First-principles data

[hybrid DFT (HSE06)] rubidium lithium niobium oxide RbLiNb2O4 (space group P-3m1): theoretical least direct gap = 2.27 eV
[hybrid DFT (HSE06)] InZnMg2LiO5 (space group Cm): theoretical least direct gap = 4.65 eV
[hybrid DFT (HSE06)] Tl4HfS4 (space group P21/c): theoretical least direct gap = 2.88 eV
[DFT (r2SCAN)] anhydrous magnesium sulfate (space group R-3c): theoretical least direct gap = 6.30 eV
[hybrid DFT (HSE06)] KNaMgSnSe4 (space group P2/c): theoretical least direct gap = 1.73 eV
[hybrid DFT (HSE06)] Fr5SbTe4 (space group P1): theoretical least direct gap = 1.92 eV, theoretical band gap with spin-orbit coupling = 1.55 eV
[hybrid DFT (HSE06)] calcium titanium tin oxide CaTi4Sn3O12 (space group Pmmn): theoretical least direct gap = 2.45 eV
[hybrid DFT (HSE06)] Bi2MgO4 (space group P21/c): theoretical least direct gap = 3.66 eV
[r²SCANh] RhVO4 (space group P21): theoretical least direct gap = 1.47 eV, density = 5.99 g/cm³, energy above competing phases = 25 meV/atom
[hybrid DFT (HSE06)] aluminum oxide Al12O17 (space group P63mc): theoretical least direct gap = 4.21 eV
[hybrid DFT (HSE06)] Ca3Ga2V3O12 (space group Ia-3d): theoretical least direct gap = 2.82 eV, theoretical band gap with spin-orbit coupling = 2.82 eV
[hybrid DFT (HSE06)] AlSiCN (space group Pmn21): theoretical least direct gap = 2.36 eV
[hybrid DFT (HSE06)] samarium aluminum vanadium oxide Sm3Al3V2O12 (space group Ia-3d) (remark: 4f levels left out): theoretical least direct gap = 3.19 eV
[hybrid DFT (HSE06)] rubidium gadolinium scandium oxide Rb2GdScO4 (space group P2/m): theoretical least direct gap = 4.74 eV, theoretical band gap with spin-orbit coupling = 4.66 eV
[r²SCAN+rVV10] Ba2HfO4 (space group I4/mmm): theoretical least direct gap = 3.96 eV
[hybrid DFT (HSE06)] ZnBeAsI (space group Pna21): theoretical least direct gap = 3.06 eV, theoretical band gap with spin-orbit coupling = 2.81 eV
[hybrid DFT (HSE06)] Ba3GeI2 (space group C2/m): theoretical least direct gap = 0.87 eV, theoretical band gap with spin-orbit coupling = 0.65 eV, density = 4.53 g/cm³, energy above competing phases = -29 meV/atom
[hybrid DFT (HSE06)] IrPO4 (space group Cmcm): theoretical least direct gap = 2.83 eV, theoretical band gap with spin-orbit coupling = 2.90 eV
[HSE06+D3] WBSe3 (space group R3m): theoretical least direct gap = 2.24 eV, theoretical band gap with spin-orbit coupling = 1.37 eV, density = 8.19 g/cm³, energy above competing phases = 10 meV/atom
[hybrid DFT (HSE06)] strontium iridium tantalum oxide Sr2IrTaO6 (space group I4/m): theoretical least direct gap = 3.01 eV, theoretical band gap with spin-orbit coupling = 2.88 eV
[hybrid DFT (HSE06)] bismuth magnesium aluminum telluride BiMg4Al5Te10 (space group P1): theoretical least direct gap = 2.55 eV, theoretical band gap with spin-orbit coupling = 2.25 eV
[hybrid DFT (HSE06)] plumbous oxide (space group Imma): theoretical least direct gap = 2.91 eV, density = 8.20 g/cm³, energy above competing phases = 38 meV/atom [expt.: PbO (P4/nmm): smallest direct gap 2.84 eV (300 K, optical absorption); PbO (phase not stated): density 9.53 g/cm³]
[hybrid DFT (HSE06)] WSnNaRb2Cs2O3F9 (space group R3m): theoretical least direct gap = 5.17 eV, theoretical band gap with spin-orbit coupling = 5.17 eV
[hybrid DFT (HSE06)] Bi3Sr4Ba4SbTe2 (space group C2): theoretical least direct gap = 1.62 eV, theoretical band gap with spin-orbit coupling = 1.19 eV